Computed values

B2 ScRu (Pm-3m, cubic), P = 8 GPa by SevenNet-0 (machine-learned potential) → cell volume per atom 15.8 Å3/atom [expt.: ScRu (Pm-3m) at ambient pressure: volume 16.43 Å³/atom (diffraction)]
orthorhombic Ta2MoO8 (Cmmm, orthorhombic) by r²SCAN+rVV10 (remark: doubtful: so small a gap may close between the k-points) → calculated bandgap 0.05 eV